Calculated properties

We ran LDA on SnGeO2 (P4/nmm) (+1.6% biaxial strain in the (001) plane, other dimensions held) (remark: doubtful) and found that its orientationally averaged effective hole mass (harmonic average) is 0.695 m0. When Ba2ZrPbO6 (P4/mmm) is calculated with r2SCAN, the CBM effective mass is 0.22 m0. When monoclinic ordered PbS0.875Se0.125 (P2/m, #10) is calculated with r2SCAN, the a is 7.350 angstrom, the length of lattice vector b is 4.243 angstrom, the unit cell dimension c is 14.07 angstrom, the calculated density is 7.535 g/cc, the mean nearest-neighbour (NN) spacing is 2.990 angstrom and the angle β between the conventional lattice vectors a and c is 100.0 °. When wurtzite CdTe (P63mc) (started as Cmc21) is calculated with bond-order (force field), the C44 is 14.07 GPa, the ΔE relative to the WZ phase is 0.00 meV/atom, the Poisson's ratio (Hill) is 0.313, the longitudinal sound speed in the polycrystalline material is 3.152 km s⁻¹, the polycrystalline transverse sound velocity is 1.643 km s⁻¹ and the elastic Debye temperature θD is 168.8 K. In the lab, CdTe (F-43m) shows a longitudinal speed of sound of 3.08 km/s and a Debye temperature of 158 K. In the lab, CdTe (zincblende, F-43m) shows a Poisson's ratio of 0.41 and a transverse speed of sound of 1.7 km/s (300 K). We ran PBEsol on Na2GeO3 (Cmc21) (on the lattice of Na2SiO3) and found that its mean nearest-neighbour (NN) spacing is 1.892 angstrom and its average of the 4 shortest interatomic distances from the Ge site is 1.763 angstrom. When 3R-MoS2 (R3m, #160) (-3% biaxial strain parallel to (0001)) is calculated with LDA, the calculated direct band gap is 1.998 eV. When tetragonal Na2Mg2CS (P4mm, #99) is calculated with PBEsol, the formation energy is -0.2 eV per atom. When rhombohedral Pb2OS (R-3m, #166) is calculated with LDA, the formation energy is -0.8 eV per atom. When Cd3In (Immm) (+0.8% uniaxial strain along [100]) is calculated with PET-MAD-S 1.6 (machine-learned potential), the E(ε) − E(0) is 0.353 meV/atom and the applied uniaxial stress (σ > 0 for tension) is 0.581 GPa. When trigonal TiPtS2Se2 (P-3m1, #164) (+3% biaxial strain parallel to (0001)) is calculated with rev-vdW-DF2 (remark: doubtful), the DOS near EF (about ±0.2 eV) is 0.363 states/eV per atom. When hexagonal ZnS (P6_3mc, #186) (initialized in form 1 of P63mc) is calculated with PBE, the V/N is 20 Å^3/atom. As measured, ZnS (8-layer polytype, P63mc) has a volume of 19.71 Å³/atom (diffraction). When trigonal V5NbC3N3 (P3m1, #156) is calculated with MACE-MPA-0 (machine-learned potential), the formation energy is -0.7 eV per atom. When delta-HfN is calculated with r2SCAN, the DOS near EF (about ±0.2 eV) is 0.298 states/eV per atom and the mean magnitude of the group velocity on the Fermi surface is 11.10 10⁵ m/s. We ran GW (G₀W₀@PBEsol) on rhombohedral ScBiAl2O6 (R3, #146) (+1.6% uniaxial deformation along [0001]) (remark: doubtful: the step to a band edge, which was taken from another method's bands, may not hold here) and found that its calculated direct band gap is 4.564 eV. We ran PBE+D3(BJ) on trigonal ordered InP0.5Sb0.5 (P3m1, #156) and found that its formation energy is -0.1 eV per atom. When rhombohedral BaPbOS (R3m, #160) is calculated with SevenNet-l3i5+D3(BJ) (machine-learned potential) (remark: doubtful: the cell is unstable against strain in DFT), the C11 is -1.65 GPa, the C12 is 119.4 GPa, the C13 is 31.29 GPa, the C33 is 63.75 GPa and the C44 is -50.03 GPa. We ran r²SCAN+rVV10 on a sheet of HfVS4 and found that its DOS near EF (about ±0.2 eV) is 0.282 states/eV per atom, its spin polarization near EF is 92.34 % and its highest spin magnetic moment among all atomic sites is 1.250 Bohr magnetons. We ran MACE-MPA-0 (machine-learned potential) on Ta2AsP (Imm2) (-0.5% uniaxial strain along [010]) and found that its E(ε) − E(0) is 0.353 meV/atom and its applied uniaxial stress (σ > 0 for tension) is -1.371 GPa. We ran PBEsol on trigonal TiSi2C3 (P3m1, #156) (pressurized to 15 GPa) and found that its a is 2.735 angstrom, its unit cell dimension c is 9.191 angstrom, its calculated density is 3.907 g/cc, its mean nearest-neighbour (NN) spacing is 1.807 angstrom, its smallest first-neighbour distance of carbon is 1.526 angstrom and its distance from C to its farthest first-shell neighbor is 1.647 angstrom. When Sn2HfSiO8 (C2) is calculated with MACE-MPA-0+D3(BJ) (machine-learned potential), the V/N is 19 Å^3/atom. We ran GW (G₀W₀@PBE) on tetragonal K2Na2PBr (P4mm, #99) and found that its calculated direct band gap is 0.718 eV. We ran PBE+D3(BJ) on trigonal ordered GaTe0.25Se0.75 (P3m1, #156) and found that its V/N is 26 Å^3/atom. When orthorhombic Ag5InSnSb (Pmm2, #25) (+1.5% biaxial strain parallel to (001)) is calculated with PW91, the calculated E_gap is 0.0 eV. We ran LDA on tetragonal NiRu (P4/mmm, #123) and found that its V/N is 12 Å^3/atom.